Simulation summary

At the PET-OMat-S (machine-learned potential) level, Sn5Ge2Si5 (space group P3m1, No. 156) shows a G_VRH of 21.12 GPa, a Young's modulus (Voigt–Reuss–Hill average) of 55.49 GPa, an elastic stiffness c11 of 76.35 GPa, an elastic stiffness c12 of 23.83 GPa, an elastic stiffness c13 of 42.11 GPa and an elastic stiffness c33 of 84.89 GPa.
According to PBEsol, Co6AlP4 (space group P-6m2, No. 187) has a mean atomic volume of 11 Å3/atom.
At the PBEsol level, La2MgO4 (space group I4/mmm, No. 139) ((001) in-plane biaxial strain of +1.6%) shows an average electron effective mass of 0.55 m0.
According to MACE-MPA-0 (machine-learned potential), ZnBa2N2 (space group I4/mmm, No. 139) (remark: without LO-TO splitting) has a highest phonon wavenumber at q = 0 (without LO–TO splitting) of 635 1/cm.
According to RPBE, TlLiI2 (space group P4/mmm) has an average electron effective mass of 0.62 m0.
According to optB88-vdW, NiIrSr2O6 (space group I4/m, No. 87) has a maximum spin magnetic moment on a single atom of 1.611 μ_B.
At the MACE-MPA-0 (machine-learned potential) level, Ga2Co6Mn3Ge (space group P-3m1, No. 164) shows an elastic stiffness c44 of 78.64 GPa.
According to PET-OMat-S (machine-learned potential), L12 PtFe3 (+1% uniaxial deformation along [001]) has a mean atomic volume of 13 Å3/atom. When unstrained PtFe3 (Pm-3m) is measured, the volume is 12.97 Å³/atom (diffraction).
According to r²SCAN, MoW3GeSi7 (space group Pmm2, No. 25) (+2.25% [001]/[010] shear strain) has a N(E) within ~0.4 eV of E_F of 0.110 states/eV per atom, an E_strain of 4.520 meV/atom and a σ_shear of 4.729 GPa.
According to r²SCAN, NiCo2Ti3Si3 (space group Amm2, No. 38) has a N(E) within ~0.2 eV of E_F of 0.646 states/eV per atom.
At the PBEsol level, ZrSiC2 (space group P3m1, No. 156) (9 GPa) shows a dilatation ΔV/V of -4.802 %.
According to r²SCAN, ordered In0.5Al0.5Sb (space group Cm, No. 8) (remark: doubtful) has a mean magnitude of the group velocity on the Fermi surface of 8.913 10⁵ m/s.